DFT results

- cadmium zinc sulfide (Cd5ZnS6) (space group R3), (0001) in-plane biaxial strain of -2%: PBEsol mean electron mass 0.13 m_e
- GePbCSn (space group R3m): rev-vdW-DF2 volume 24.2 Å³/atom
- hexagonal WSi2 (space group P6_222), (11-20) in-plane biaxial strain of -2%: r²SCAN lattice constant a 4.525 Å, lattice constant c 6.481 Å, density 10.25 g/cm³, mean distance to the nearest neighbour 2.518 Å, shortest distance from W to its first shell of neighbours 2.527 Å, longest distance from W to its first shell of neighbours 2.682 Å; vs measured: unstrained WSi2 (CrSi2 type (C40), P6222): density 10.12 g/cm³ (X-ray density); unstrained WSi2 (CrSi2 type, hexagonal, P6222): a = 4.614, c = 6.414 Å (300 K)
- tin zinc telluride (SnZn3Te4) (space group P4/mmm): LAK (remark: doubtful: it includes the strain energy of another functional's geometry) energy of formation -0.12 eV/atom
- yttrium lutetium iron oxide (YLu2Fe3O9) (space group Cmc2_1): PBE+U lattice constant a 10.46 Å, lattice constant b 6.039 Å, lattice constant c 11.78 Å
- rock-salt NaBr (space group Fm-3m): PW91 volume 27.3 Å³/atom; vs measured: volume 26.64 Å³/atom (diffraction)
- bismuth telluride (Bi2Te3), sheet: LAK (remark: without LO-TO splitting) top optical phonon 140 cm-1
- In2Ga4N3Sb3 (space group Cm): r²SCAN density 6.267 g/cm³, mean distance to the nearest neighbour 2.185 Å, lattice constant a 21.72 Å, lattice constant b 3.302 Å, lattice constant c 6.924 Å, β of the conventional cell 102.2 °
- intermetallic Ru7Cu (space group P4/mmm): PET-OMat-S (machine-learned potential) elastic constant C11 423.8 GPa, elastic constant C12 91.35 GPa, elastic constant C13 233.3 GPa, elastic constant C33 356.4 GPa, elastic constant C44 126.7 GPa
- tungsten titanium nitride (WTiN2) (space group P3m1): LDA density of states at the Fermi level 0.587 states/eV per atom
- intermetallic CaCu5 (space group P6/mmm): LDA (remark: doubtful: it includes the strain energy of another functional's geometry) energy of formation -0.08 eV/atom
- AlBNP (space group P3m1): r²SCAN+rVV10 volume 13.5 Å³/atom
- tantalum zirconium niobium oxide (TaZr2NbO8) (space group P-4m2): PBEsol (remark: doubtful) density of states within about 0.4 eV of the Fermi level 0.523 states/eV per atom
- GeS, sheet, +1% biaxial strain in its plane: BLYP electron affinity 2.92 eV
- SnSi3 (space group Pm): GFN1-xTB (tight binding) volume 24.2 Å³/atom
- PtNiGe2 (space group Pmn21), -3% uniaxial strain along [010]: PBE+rVV10L density of states within about 0.2 eV of the Fermi level 0.359 states/eV per atom
- intermetallic Ni3Bi4 (space group C2/m), (001) in-plane biaxial strain of +1%: LDA density of states within about 0.2 eV of the Fermi level 0.526 states/eV per atom
- rubidium gold indium bromide (Rb2AuInBr6) (space group Fm-3m): PET-OMat-S (machine-learned potential) volume 34.3 Å³/atom
- InGaAlP3 (space group Imm2): PET-OMAD-S (machine-learned potential) volume 21.9 Å³/atom
- titanium telluride (TiTe2), sheet, isotropic in-plane strain of +1.2%: PBE density of states within about 0.2 eV of the Fermi level 0.460 states/eV per atom, energy relative to the unstrained cell 1.667 meV/atom, mean in-plane stress, positive in tension 0.642 N/m
- intermetallic Mg2PtPb (space group P6_3/mmc): EAM (force field) volume 23.1 Å³/atom
- Pb3S2Te (space group I4/mmm), -1.5% [001] uniaxial strain: PET-OMat-S (machine-learned potential) volume 29.8 Å³/atom
- chromium phosphide (Cr2P) (space group I4_1/amd): LAK (remark: doubtful: the average over energy may be far from the value at the Fermi level itself, and can even change the other way) density of states within about 0.2 eV of the Fermi level 1.206 states/eV per atom
- lead titanium tin oxide (Pb2TiSnO6) (space group Pmm2): PBE mean electron mass 0.60 m_e